First-principles data

Formula & Space group & Case & Theory & Remark & Result & expt. \\
\hline
CsKPF6 & P3m1, #156 & - & DFT-PBEsol & - & density 3.250 g/cm³; mean distance to the nearest neighbour 2.028 Å; lattice constant a 5.854 Å; mean distance from the P site to its 6 nearest neighbours 1.790 Å & - \\
Na2GaI3 & Immm, #71 & - & DFT-PBEsol & - & hole mass (harmonic mean over directions) 0.547 m_e; shear modulus (Hill average) 9.01 GPa; Young's modulus (Hill average) 23.22 GPa; Poisson's ratio (Hill average) 0.289; longitudinal speed of sound in a polycrystal 2.709 km/s & - \\
WMo3Se8 & P-6m2 & +0.75% uniaxial strain along [11-20] & r²SCAN+D3(BJ) & - & mean transverse strain -0.149 % & - \\
NbCoGa2 & P4/mmm, #123 & - & HISS & - & density of states within about 0.2 eV of the Fermi level 0.333 states/eV per atom; spin polarisation near the Fermi level -46.81 %; largest spin moment on one atom 1.464 μB & - \\
open-framework Si (Si24) & - & - & RS-DDH & - & computed smallest direct gap 1.015 eV & smallest direct gap = 1.51 eV (single crystal, optical absorption) \\
YNiAl2 & P4/mmm, #123 & - & WC & - & density of states within about 0.4 eV of the Fermi level 0.655 states/eV per atom & - \\
K2NbO3F & I4mm, #107 & - & vdW-DF3-opt1 & - & volume 15.1 Å³/atom & - \\
KAuO & I4/mmm, #139 & - & AK13 & - & electron effective mass 0.52 m_e & - \\
K2TiTaO6 & Fm-3m, #225 & - & SevenNet-l3i5 (machine-learned potential) & without LO-TO splitting & highest zone-center phonon 808 cm-1 & - \\
Ba3V2O8 & R-3m, #166 & at 8 GPa & hybrid DFT (HSE06) & - & computed band gap 5.51 eV & Ba3V2O8 (R-3m) at ambient pressure: band gap = 3.8 eV (powder, diffuse reflectance) \\
CaYC4 & Cmmm, #65 & - & HISS & without LO-TO splitting & highest zone-center phonon 1928 cm-1 & - \\
NbWSe4 & Cm, #8 & - & DFT (LDA) & - & formation energy -0.63 eV/atom & - \\
LiLuTe2 & R-3m, #166 & - & DFT (LDA) & - & computed band gap 0.66 eV & - \\
W2Mo2S7Se & P3m1 & +0.75% biaxial strain in the (0001) plane & PBEsol+DMFT & - & largest lasting moment of a d shell in the paramagnet 0.000 μB; largest instantaneous moment of a d shell 1.736 μB & - \\
Pt4Si3Ge & Pm & - & DFT (LDA) & - & density of states within about 0.2 eV of the Fermi level 0.241 states/eV per atom & - \\
La3LuS4F4 & Imm2, #44 & - & r²SCAN+D4 & doubtful: it includes the strain energy of another functional's geometry & formation energy -3.41 eV/atom & - \\
Mg2CdTe3 & Cc & - & revTPSS & doubtful: it includes the strain energy of another functional's geometry & formation energy -0.72 eV/atom & - \\
In3Ga2P2Sb3 & R3m, #160 & - & B3PW91 & doubtful: the run may have ended in a false, metastable or unconverged electronic or spin state & computed smallest direct gap 0.469 eV & - \\
K2SCl4IBr & I4, #79 & - & SOGGA & doubtful: it includes the strain energy of another functional's geometry & formation energy -0.97 eV/atom & - \\
Nb3Te2 & I4/mmm, #139 & +2% biaxial strain in the (001) plane, other dimensions held & HSE06+D3(BJ) & - & computed band gap 0.00 eV & - \\
MgTiRhTl & F-43m, #216 & - & evGW0@r²SCAN & - & computed smallest direct gap 1.229 eV & - \\
CsZnAs & P6_3/mmc, #194 & - & vdW-DF-cx & - & volume 29.7 Å³/atom & - \\
HfTiTaPd & P4mm, #99 & - & SevenNet-0 (machine-learned potential) & doubtful: it relaxed to a cell whose proportions differ from the given one's by over 8% & volume 18.0 Å³/atom & - \\
Zr5Co & P4/mmm, #123 & +4.5% shear strain between [100] and [001] & DFT (LDA) & - & computed band gap 0.00 eV & - \\
Hg3SnSeTe3 & P4/mmm, #123 & - & OFR2 & - & volume 27.2 Å³/atom & - \\
LaPdSi & P-6m2, #187 & +2.4% uniaxial strain along [1-100] & DFT (r2SCAN) & - & volume 22.7 Å³/atom & - \\
TaH & Cccm, #66 & - & hybrid DFT (HSE06) & doubtful: it includes the strain energy of another functional's geometry & formation energy -0.25 eV/atom & - \\
ordered MoSe1.5Te0.5 & P-6m2, #187 & - & DFT-PBEsol & doubtful & hole mass (harmonic mean over directions) 1.136 m_e & - \\
Sc2HfN & Immm, #71 & +1.2% biaxial strain in the (001) plane & hybrid DFT (HSE06) & - & volume 18.5 Å³/atom & - \\
In2Ga2SSe3 & Pm, #6 & - & r²SCAN+D3(BJ) & - & formation energy -0.68 eV/atom & - \\
BaMgPd2Zn2 & P-3m1, #164 & +1% biaxial strain in the (11-20) plane, other dimensions held & DFT-PBEsol & - & computed band gap 0.00 eV & - \\
MnNiPdSe6 & P312, #149 & - & SCAN+rVV10 & not the ground state & formation energy -0.41 eV/atom & - \\